Computed values

DFT (r2SCAN) gives HfRhNiCu (Pmmm) a maximum distance from Cu to its first-shell neighbors of 2.771 Å.
DFT-PBEsol predicts that WRuAl2 (Amm2) has a cell volume per atom of 14.4 Å^3/atom.
DFT (LDA) gives β-PbO (+1% biaxial strain in the (100) plane, other dimensions held) a theoretical band gap of 1.91 eV. In the lab, unstrained PbO (orthorhombic, Pbcm) shows a band gap of 2.7 eV (indirect).
hybrid DFT (HSE06) gives Hg2ZnSeTe2 (Imm2) (-2.4% uniaxial strain along [100]) a theoretical band gap of 0.25 eV.
DD-RSH-CAM gives ordered Sc0.5Ga0.5N (R-3m) (-1% uniaxial strain along [0001]) a theoretical band gap of 2.81 eV.
DFT-PBEsol gives YInO3 (Pnma) (-0.8% biaxial strain in the (010) plane) a cell volume per atom of 12.8 Å^3/atom. Measurements on unstrained YInO3 (P63cm) find a volume of 13.86 Å³/atom (diffraction).
hybrid DFT (HSE06) predicts that HfTaCoNi (Amm2) has a DOS near EF (about ±0.2 eV) of 0.303 states/eV per atom, an average Fermi velocity of 4.214 10⁵ m/s, a Hill-averaged shear modulus GH of 79.16 GPa, a Young's modulus (Voigt–Reuss–Hill average) of 210.0 GPa, a Poisson's ratio νH in the Hill approximation of 0.327 and a longitudinal sound speed in the polycrystalline material of 4.811 km s⁻¹.
DFT (LDA) gives Ni2Ga2Ge (P-3m1) (remark: doubtful: it includes the strain energy of another functional's geometry) a heat of formation of -0.38 eV per atom.